Simulation summary

Compound	Space group	Case	Theory	Remark	Result	experiment
ordered Hf0.5Ti0.5S2	P-3m1	-	HSE06+D3(BJ)	-	computed smallest direct gap 1.317 eV	-
Ag3 K1 Se4 Zr1	P-43m	uniaxially strained by +1.6% along [110]	HSE06 hybrid DFT	-	computed smallest direct gap 2.804 eV; strain energy Es 0.276 meV per atom; uniaxial stress (tension positive) 0.179 GPa	-
As1 Ga2 In2 P2 Sb1	P2	-	sX-LDA	-	computed smallest direct gap 0.230 eV	-
Bi1 Te2 Tl1	R3m	-	WC	-	computed smallest direct gap 0.529 eV	-
In1 O6 Rb3 Tl2	C2/m	-	DFT-LDA	-	computed smallest direct gap 1.231 eV	-
Cs2 I2 K1 Na1 O1	Immm	-	B3LYP+SOC	-	computed smallest direct gap 3.142 eV	-
Br1 Cl1	Cmcm	(100)-plane biaxial strain: +1%	PBEsol+D4	doubtful: it relaxed to a cell whose proportions differ from the given one's by over 8%	computed smallest direct gap 1.792 eV	-
Mg1 O3 Zn2	I-4m2	at 4 GPa	HSE06 hybrid DFT	-	computed smallest direct gap 3.122 eV	Mg1 O3 Zn2 (alloy, P63mc): band gap 3.99 eV (film, optical transmission)